Benchmark for PbCu3V2O8Cl2 (Ibam)

### Density
| source | value | notes |
|---|---|---|
| experiment | 4.81 g/cm³ | leningradite, single crystal, measured specific gravity |
| r²SCAN+U | 4.99 g/cm³ | calculated |
| r2SCAN | 5.03 g/cm³ | calculated |

### Volume
| source | value | notes |
|---|---|---|
| experiment | 14.53 Å³/atom | diffraction |
| r2SCAN | 14.43 Å³/atom | calculated |
| r²SCAN+U | 14.53 Å³/atom | calculated |